| crystal | space group | case | method | remark | result | experimental value |
|---|---|---|---|---|---|---|
| monoclinic ordered Ge$_{0.5}$Si$_{0.5}$O$_{2}$ | P2$_{1}$/c | under biaxial strain of -1.2% in the (010) plane | PBE | - | maximum first-shell bond length around silicon 1.871 Å; strain perpendicular to the (010) plane 1.206 % | - |
| TiSi2 | Immm | - | PBE | - | DOS within ~0.2 eV of E$_{F}$ 0.457 states/eV per atom; mean Fermi speed 5.960 10⁵ m/s | - |
| rhombohedral KNbO3 | R3m | at 2 GPa | SevenNet-0 (machine-learned potential) | without LO-TO splitting | highest phonon wavenumber at q = 0 (without LO–TO splitting) 568 cm^-1 | KNbO3 (R3m) at ambient pressure: highest zone-centre phonon 600 cm⁻¹ (A1(TO) frequency) |
| cubic ordered Ba$_{0.5}$Sr$_{0.5}$CrO$_{3}$ | Fm$\bar{3}$m | under biaxial strain of +2% in the (001) plane | PET-OMat-S (machine-learned potential) | - | average volume per atom 12 Å3/atom | - |
| PtPdSe2S2 | P21/c | - | PBE | doubtful: it relaxed to a cell whose proportions differ from the given one's by over 8% | hole effective mass (harmonic mean over directions) 1.180 m_e | - |
| tetragonal Ba$_{2}$In$_{2}$O$_{5}$ | I4/mmm | - | MACE-MPA-0 (machine-learned potential) | - | ΔE relative to Ima2 135.3 meV/atom | - |
| MoGeSi | Fdd2 | - | rSCAN | doubtful: it includes the strain energy of another functional's geometry | enthalpy of formation -0.2 eV/atom | - |
| rhombohedral ordered SnGe$_{0.5}$Si$_{0.5}$O$_{3}$ | R3 | - | MACE-MPA-0 (machine-learned potential) | - | average volume per atom 15 Å3/atom | - |
| tetragonal ordered Mg$_{0.5}$Zn$_{0.5}$Au$_{3}$ | P4/mmm | - | LAK | - | DOS within ~0.2 eV of E$_{F}$ 0.286 states/eV per atom | - |
| tetragonal WSi$_{2}$ | - | -3.6% equibiaxial strain in (001), other strain components zero | PET-MAD-S 1.6 (machine-learned potential) | - | elastic strain energy 62.42 meV/atom; ⟨σ$_{∥}$⟩ (tension positive) -23.38 GPa | - |
| tetragonal ZrGeO$_{4}$ | I$\bar{4}$m2 | - | MACE-MPA-0 (machine-learned potential) | - | average volume per atom 13 Å3/atom | ZrGeO4 (I41/a): volume 10.41 Å³/atom (diffraction) |
| L11 NiCu | - | - | PBEsol | - | average volume per atom 11 Å3/atom | - |